Calculated properties

formula, symmetry, system, experiment, functional, remark, result
Hf₅Sc₃P₈, "R3̄m, no. 166", -, -, DFT (r2SCAN), -, unit-cell edge length a 7.421 Å; c lattice constant 18.23 Å
MnIn₂ZnO₆, "R3, no. 146", "point defect Ge_In (site 1 of 2), on 1 of 8 sublattice sites", -, DFT (r2SCAN), -, unit-cell edge length a 5.246 Å; c lattice constant 13.81 Å; ⟨d⟩ from the doped site to its 6 NNs 1.955 Å; relative change in volume per atom -0.947 %
wolframite-type ScTaO4, P2/c, -, -, DFT (r2SCAN), -, unit-cell edge length a 4.807 Å; b-axis lattice constant 5.690 Å; c lattice constant 5.111 Å; lattice angle β of the conventional cell 91.42 degrees
WRbCl₆, "R3̄m, no. 166", "point defect Ta_W, on 1 of 4 sublattice sites", -, DFT (r2SCAN), -, unit-cell edge length a 9.597 Å; c lattice constant 8.628 Å; ⟨d⟩ from the doped site to its 6 NNs 2.358 Å; relative change in volume per atom 1.263 %
ZnIr₅Mg₂B₂, "P4/mbm, no. 127", -, -, DFT (r2SCAN), -, unit-cell edge length a 9.394 Å; c lattice constant 2.916 Å
gallium(III) nitride (GaN), -, "point defect Na_Ga, on 1 of 18 sublattice sites", -, DFT (r2SCAN), -, unit-cell edge length a 3.209 Å; c lattice constant 5.228 Å; ⟨d⟩ from the doped site to its 4 NNs 2.226 Å; relative change in volume per atom 1.994 %
Rb₂PoCl₆, "I4/m, no. 87", -, -, DFT (r2SCAN), -, unit-cell edge length a 7.277 Å; c lattice constant 10.68 Å
SnZn₃Ca₄, "R3̄m, no. 166", "point defect Ga_Zn (8-fold site), on 1 of 12 sublattice sites", -, DFT (r2SCAN), -, unit-cell edge length a 5.226 Å; c lattice constant 25.79 Å; ⟨d⟩ from the doped site to its 8 NNs 3.174 Å; relative change in volume per atom -0.113 %
SnInScF₆, "P3, no. 143", -, -, rVV10, -, unit-cell edge length a 6.036 Å; c lattice constant 4.864 Å; mass per unit volume 4.246 g/cm3; average nearest-neighbor distance ⟨dNN⟩ 2.125 Å; average interlayer spacing 4.864 Å
Mo₅Ta₃, "P4/mmm, no. 123", "vanadium atom occupying a molybdenum lattice site (next to 2 Mo and 6 Ta), on 1 of 20 sublattice sites", -, DFT (r2SCAN), -, unit-cell edge length a 6.394 Å; c lattice constant 3.196 Å; ⟨d⟩ from the doped site to its 8 NNs 2.765 Å; relative change in volume per atom -0.409 %
γ-TeO2, P212121, "Ti substituting for Te, 1 in 8", -, DFT (r2SCAN), -, unit-cell edge length a 4.507 Å; b-axis lattice constant 5.026 Å; c lattice constant 8.757 Å; ⟨d⟩ from the doped site to its 4 NNs 1.824 Å; relative change in volume per atom 3.958 %
Hf3N2O3, Cm, "P substituting for N (site 1 of 4), 1 in 8", -, DFT (r2SCAN), -, unit-cell edge length a 10.35 Å; b-axis lattice constant 4.153 Å; c lattice constant 10.46 Å; ⟨d⟩ from the doped site to its 4 NNs 2.486 Å; relative change in volume per atom 2.185 %
AlMg₅Ca₆, "C2/m, no. 12", "point defect Zn_Mg (site 1 of 3), on 1 of 10 sublattice sites", -, DFT (PBEsol), -, unit-cell edge length a 9.427 Å; b-axis lattice constant 16.36 Å; c lattice constant 5.442 Å; ⟨d⟩ from the doped site to its 14 NNs 3.529 Å; relative change in volume per atom -1.875 %
AlGaMg₃N₄, "Cc, no. 9", "point defect In_Al, on 1 of 4 sublattice sites", -, hybrid DFT (HSE06), -, unit-cell edge length a 10.44 Å; b-axis lattice constant 7.078 Å; c lattice constant 5.605 Å; ⟨d⟩ from the doped site to its 4 NNs 2.137 Å; relative change in volume per atom 4.276 %
V₂Sc₂O₇, "C2/m, no. 12", -, -, DFT (r2SCAN), -, unit-cell edge length a 6.251 Å; b-axis lattice constant 8.914 Å; c lattice constant 5.091 Å; lattice angle β of the conventional cell 99.97 degrees
IrRuYB₂, "I4̄m2, no. 119", "point defect Ag_Ru, on 1 of 5 sublattice sites", -, DFT (r2SCAN), -, unit-cell edge length a 3.877 Å; c lattice constant 9.486 Å; ⟨d⟩ from the doped site to its 4 NNs 2.324 Å; relative change in volume per atom -0.945 %
GaAu₂MgBa, "I4̄m2, no. 119", "point defect In_Au, on 1 of 10 sublattice sites", -, DFT (r2SCAN), -, unit-cell edge length a 4.514 Å; c lattice constant 11.95 Å; ⟨d⟩ from the doped site to its 5 NNs 2.855 Å; relative change in volume per atom 1.448 %
Al₃Ru₈Ti₅, "P2/m, no. 10", -, -, DFT (r2SCAN), -, unit-cell edge length a 6.789 Å; b-axis lattice constant 3.048 Å; c lattice constant 10.90 Å
Ga₄Ag₂La₃, "C2/m, no. 12", -, -, DFT (r2SCAN), -, unit-cell edge length a 11.26 Å; b-axis lattice constant 4.638 Å; c lattice constant 8.782 Å; mass per unit volume 7.086 g/cm3; average nearest-neighbor distance ⟨dNN⟩ 2.842 Å; lattice angle β of the conventional cell 111.3 degrees
AgCd2GaS2Se2, Pm, "Al substituting for Ga, 1 in 4", -, DFT (r2SCAN), -, unit-cell edge length a 6.833 Å; b-axis lattice constant 4.076 Å; c lattice constant 7.298 Å; ⟨d⟩ from the doped site to its 4 NNs 2.388 Å; relative change in volume per atom -0.145 %
TiRhAs, P31m, "W substituting for Ti, 1 in 9", -, DFT (r2SCAN), -, unit-cell edge length a 6.470 Å; c lattice constant 3.711 Å; ⟨d⟩ from the doped site to its 11 NNs 2.831 Å; relative change in volume per atom -0.073 %
Zn₅MgS₅Se, "Pm, no. 6", -, -, hybrid DFT (HSE06), -, unit-cell edge length a 6.755 Å; b-axis lattice constant 3.896 Å; c lattice constant 9.539 Å
ReBa₂LiN₄, "P2₁/m, no. 11", -, "a = 6.51, b = 5.989, c = 7.374 Å (single crystal, single-crystal X-ray diffraction, on the paper's own axes)", hybrid DFT (HSE06), -, unit-cell edge length a 6.524 Å; b-axis lattice constant 5.986 Å; c lattice constant 7.511 Å; lattice angle β of the conventional cell 110.0 degrees
MnHfO₄, "P2/c, no. 13", "point defect N_O (next to 2 Hf and 1 Mn), on 1 of 16 sublattice sites", -, DFT (r2SCAN), not the ground state, unit-cell edge length a 4.737 Å; b-axis lattice constant 5.237 Å; c lattice constant 5.021 Å; ⟨d⟩ from the doped site to its 3 NNs 2.070 Å; relative change in volume per atom 0.893 %